## Ni3Al2 (P4/mmm), (001) biaxial strain, ε = +1.5%
PBEsol results
magnetization M: 0.01 Bohr magnetons per atom

## MgAl2CGe (P3m1)
PBE results
average DOS within approximately ±0.2 eV of the Fermi level: 0.200 states/eV per atom

## Ti2WRu3 (Cmmm), -1.5% [100] uniaxial strain
PBE results
a: 4.339 Å
cell parameter along the b axis: 13.27 Å
c: 3.068 Å
density: 10.95 g/cc
nearest-neighbor distance averaged over all atoms: 2.657 Å
minimum first-shell distance around Ti: 2.658 Å

## sigma-nickel(II) pyrophosphate
HSEsol results
remark: not the ground state
calculated bandgap: 4.88 eV

## SiGe (Pmma), (010) biaxial strain, ε = +3%
AM05 results
remark: without LO-TO splitting
highest-frequency Γ mode without LO–TO splitting: 440 cm-1
experimental value: Si0.5Ge0.5 (diamond-type random alloy, Fd-3m): highest zone-centre phonon 490 cm⁻¹ (film, 300 K, Raman scattering)

## AgLiTaNbO6 (R3)
PBE results
remark: doubtful
hole eff. mass (directional harmonic avg.): 1.837 m0

## NbW3Se6Te2, 2D sheet
PBEsol results
calculated bandgap: 0.00 eV

## Ga2CS (P3m1)
PET-OMAD-S (machine-learned potential) results
bulk modulus K: 90 GPa